DFT results

At the DFT-PBEsol level, Sc3InB2N6 (space group C2) shows an electron effective mass m* of 0.41 m_e.

At the DFT-PBE level, PbCd2S3 (space group Cc) (Cc order) shows a cell volume per atom of 29 Å3/atom.

According to DFT-PBEsol, β-sodium disulfide ((0001) in-plane biaxial strain of +1%) has a cell volume per atom of 22 Å3/atom. When unstrained NaS (R-3m) is measured, the volume is 26.23 Å³/atom (diffraction).

At the MACE-MPA-0 (machine-learned potential) level, tetragonal perovskite SRO (space group I4/mcm) shows a cell volume per atom of 13 Å3/atom. Experiment gives SrRuO3 (Pnma) a volume of 12.08 Å³/atom (diffraction).

According to DFT-r2SCAN, Na2ThF6 (space group P-62m) has a Debye temperature from elastic wave velocities of 301.8 K.

At the DFT-PBE level, WMoO6 (space group Amm2) (+2% biaxial strain in the (001) plane) shows a cell volume per atom of 15 Å3/atom.

According to DFT-PBEsol, a freestanding sheet of SnCdTe2 has an electron work function of 4.3 eV.

At the LDA (VWN) level, a freestanding sheet of aluminum antimonide (uniaxially strained in-plane by +1.5%, normal to a shortest lattice vector) shows an average DOS within approximately ±0.2 eV of the Fermi level of 0.484 states/eV per atom.